1. Fe3CoAl4 (P4/mmm), (104) surface: the study of adsorption in BEEF-vdW (on RPBE's structures) BEEF-vdW ensemble uncertainty in the O adsorption energy 0.31 eV
2. Ac2Au2Pb (P4/mbm): r2SCAN meta-GGA mass per unit volume 11.76 g/cc, formation energy with respect to competing phases -27 meV per atom, atomization energy per atom 4.22 eV per atom, electronic density of states at the Fermi level N(E$_{F}$) 0.48 per eV per atom
3. (101)-oriented BiScO$_{4}$ surface (P2/c): r²SCAN+rVV10 (remark: about 1.5 eV less on a face of like energy) electron affinity (semilocal DFT) 5.29 eV, VBM depth below vacuum (semi-local functional) 7.16 eV
4. Ba$_{2}$Ca$_{2}$Bi$_{3}$ (Fdd2): r²SCAN+rVV10 bulk elastic modulus 31 GPa
5. CsBiHgTe$_{3}$ (Cmcm), neutral tellurium monovacancy (VTe): r²SCAN+rVV10 net magnetic moment of the vacancy supercell relative to the pristine supercell 0.00 μB
6. Mg$_{31}$TiO$_{32}$ (Pm$\bar{3}$m): r²SCAN0 calculated E$_{g}$ 3.48 eV
7. B32 LiCd: r2SCAN meta-GGA mean formation energy of a set of vacancies 0.81 eV
8. Cd$_{15}$Be$_{8}$RuO$_{24}$ (P1): r2SCAN meta-GGA net spin moment 0.00 Bohr magnetons per atom
9. Rh$_{9}$Te$_{16}$ (P2/m): r²SCAN+rVV10 bulk elastic modulus 67 GPa
10. CSe$_{2}$ (I$\bar{4}$2d), no spin: r2SCAN meta-GGA E$_{f}$ 0.73 eV per atom
11. (01$\bar{1}$5)-oriented W$_{7}$Mo surface (R$\bar{3}$m): r2SCAN meta-GGA E$_{vac}$ − E$_{F}$ 4.27 eV
12. Nb$_{5}$Te$_{4}$ (I4/m): r²SCAN+rVV10 mass per unit volume 8.23 g/cc, formation energy with respect to competing phases 3 meV per atom, atomization energy per atom 5.34 eV per atom, electronic density of states at the Fermi level N(E$_{F}$) 0.55 per eV per atom
13. Lu6WO12 (R-3): r²SCAN+rVV10 bulk elastic modulus 170 GPa
14. SmSF (P4/nmm): r2SCAN meta-GGA (remark: 4f levels left out) calculated E$_{g}$ 1.65 eV [expt.: band gap = 2.53 eV (optical absorption edge)]
15. ScHfSb (P4/nmm): r²SCAN+rVV10 atomic volume 22.6 Å³/atom
16. Sc$_{2}$HfN$_{2}$ (R$\bar{3}$m), no spin: r2SCAN meta-GGA mass per unit volume 6.95 g/cc, atomization energy per atom 6.46 eV per atom, electronic density of states at the Fermi level N(E$_{F}$) 0.506 per eV per atom
17. A15 V$_{3}$Pt: r2SCAN meta-GGA largest local moment 0.71 μB, magnetic polarization J 0.00 T, magnitude of the spin polarisation of the Fermi-level density of states 0.00 %, energy advantage of parallel spin alignment over the best alternative arrangement -19 meV per magnetic atom
18. (110)-oriented Ni$_{2}$TaGa surface (Fm$\bar{3}$m): r2SCAN meta-GGA r²SCAN adsorption energy of O -2.131 eV
19. MgFeGaO4 (Imma): r2SCAN meta-GGA mass per unit volume 4.80 g/cc, formation energy with respect to competing phases 60 meV per atom, atomization energy per atom 5.10 eV per atom
20. NiBi$_{3}$ (Pnma): r²SCAN+rVV10 net spin moment 0.00 Bohr magnetons per atom
21. Ti5P3 (P63/mcm): GGA-PBEsol atomic volume 14.0 Å³/atom
22. Sr$_{3}$W$_{2}$O$_{9}$ (C2/c): r2SCAN meta-GGA mass per unit volume 7.10 g/cc, formation energy with respect to competing phases 20 meV per atom, atomization energy per atom 6.27 eV per atom
23. SmHfF$_{7}$ (P2$_{1}$): HSE06 hybrid DFT (remark: 4f levels left out) calculated E$_{g}$ 9.18 eV
24. Mg4ZnSe5 (Cmc21): r2SCAN meta-GGA E$_{f}$ -1.34 eV per atom
25. TlWCl$_{6}$ (Cm): r2SCAN meta-GGA net spin moment 0.00 Bohr magnetons per atom
26. SrHgPb (P6$_{3}$mc): r²SCAN+rVV10 calculated E$_{g}$ 0.00 eV
27. InTe$_{3}$ (P1): r2SCAN meta-GGA atomic volume 39.5 Å³/atom
28. Ti$_{4}$NbBi$_{4}$ (I4/m): r2SCAN meta-GGA mass per unit volume 8.84 g/cc, formation energy with respect to competing phases -24 meV per atom, atomization energy per atom 4.06 eV per atom, electronic density of states at the Fermi level N(E$_{F}$) 0.66 per eV per atom
29. (001)-oriented Pt$_{2}$MnSi surface (Pnma): r2SCAN meta-GGA E$_{vac}$ − E$_{F}$ 4.72 eV
30. Hf2(CN2)N2 (P-3m1): r²SCAN+rVV10 bulk elastic modulus 183 GPa
31. Ag$_{40}$Sb$_{7}$BS$_{32}$ (Cm): r²SCANh calculated E$_{g}$ 1.60 eV
32. Ca2SnSe4 (Pnma): r2SCAN meta-GGA shear modulus μ 15 GPa, Young's modulus (Y) 40 GPa